| Compound | Space group | System | observed | Method | Result |
|---|---|---|---|---|---|
| AgAuS | C2/m | - | - | r²SCAN+rVV10 | formation energy -0.07 eV/atom |
| Li3Mn(CN2)N | No. 129 | - | - | r²SCAN+rVV10 | largest atomic moment 1.86 μB; magnetisation 0.29 T |
| AgCdCrF5 | No. 47 | - | - | r²SCAN+U | volume 17.8 Å³/atom |
| diopside (CaMgSi2O6) | C2/c | - | - | DD-r²SCANH | calculated band gap 9.12 eV |
| Tl2Hg3Se3S | No. 2 | - | - | HSE06+D3 | calculated least direct gap 1.99 eV; energy above competing phases 3 meV/atom |
| NaGe2MoO6 | C2/c | - | - | r²SCAN+rVV10 | largest atomic moment 1.66 μB; magnetisation 0.29 T |
| RaWO4 | I41/a | - | - | r2SCAN | electronic permittivity by r2SCAN 3.20 |
| BaLaFe7 | No. 166 | - | - | r2SCAN | magnetic moment 1.92 μB/atom |
| KVBr2F2 | No. 123 | - | - | r²SCAN+U+rVV10 | volume 22.0 Å³/atom |
| MnMo2O7 | R-3 | - | - | r2SCAN | density 3.10 g/cm³; energy above competing phases 31 meV/atom; cohesive energy 5.53 eV/atom |
| Ti2NiCu | No. 11 | - | - | PBE | formation energy -0.23 eV/atom |
| TlBiSe2 | R-3m | - | - | r²SCAN+rVV10 | calculated excess of a free layer's least direct gap over its band gap 0.36 eV; depth of a free layer's highest filled level below the vacuum's 5.29 eV; step in the vacuum level across a free layer 1.60 eV; calculated excess of a free layer's band gap over the crystal's 0.88 eV; net moment of a free layer 0 μB per nm² |
| rhombohedral vanadium(III) oxide | - | - | density 5.0216 g/cm³ (corundum, 298 K, X-ray diffraction), cohesive energy 6.21 eV per atom (heats of formation) | r2SCAN | density 5.02 g/cm³; energy above competing phases -38 meV/atom; cohesive energy 6.23 eV/atom |
| H3POCl2 | No. 1 | - | - | r²SCAN+D4 | formation energy -0.73 eV/atom |
| Na4CoO4 | No. 14 | - | - | r2SCAN | formation energy -1.49 eV/atom |
| Sr4FeO5 | No. 71 | - | - | r²SCAN+U | volume 16.0 Å³/atom |
| BaMnAsF | P4/nmm | - | ordered moment 3.65 μB (tetragonal ZrCuSiAs-type, for Mn, 4 K, neutron powder diffraction) | r2SCAN | largest atomic moment 4.02 μB; magnetisation 0.00 T; lead of parallel spins over the best other order -422 meV per magnetic atom |
| NO3Cl | Cmc21 | - | - | rev-vdW-DF2 | formation energy -0.20 eV/atom |
| Ca2ThMn4Si4 | No. 139 | - | - | r2SCAN | largest atomic moment 3.48 μB; magnetisation 0.00 T; size of the spin polarisation at Fermi level 0.0 %; lead of parallel spins over the best other order -170 meV per magnetic atom |
| KFe2P2 | No. 139 | - | - | r²SCAN+rVV10 | magnetic moment 0.00 μB/atom |
| PrBeAl2 | No. 63 | - | - | r2SCAN | shear modulus 22.7 GPa; Young's modulus 61.9 GPa |
| Co2O(SO4) | No. 141 | bands: r2scan | - | r2SCAN | width W of the frontier d bands 3.57 eV; strongest hopping in the frontier d bands 0.361 eV; spread of the frontier d orbitals' levels 1.89 eV |
| EuNi2P2 | I4/mmm | - | - | r2SCAN | formation energy -0.97 eV/atom |
| KLuP2S6 | No. 43 | - | - | HSE06 | calculated least direct gap 4.14 eV |
| Na2CuFeO4 | No. 12 | - | - | r²SCAN+U | lead of parallel spins over the best other order -2 meV per magnetic atom |
| NaNiFeO3 | P21/m | - | - | r2SCAN | volume 10.0 Å³/atom |
| MnRhZn | No. 123 | - | - | r2SCAN | magnetic moment 0.00 μB/atom |
| molybdenum trifluoride | No. 167 | - | density 4.64 g/cm³ | r2SCAN | density 4.47 g/cm³; energy above competing phases -123 meV/atom; cohesive energy 4.66 eV/atom |
| ZnCl2 | P-31m | - | ZnCl2 (P21/c): volume 25.33 Å³/atom (diffraction) | r2SCAN | volume 20.1 Å³/atom |
| Ce3BiO4Cl4 | Pmm2 | - | - | r²SCAN+U | density 6.04 g/cm³; energy above competing phases -4 meV/atom |
| Ag2Nb4O11 | Cm | - | - | r2SCAN | density 5.65 g/cm³; energy above competing phases 19 meV/atom; cohesive energy 6.09 eV/atom |
| europium(II) hydride | No. 62 | - | - | r²SCAN+rVV10 | formation energy -0.71 eV/atom |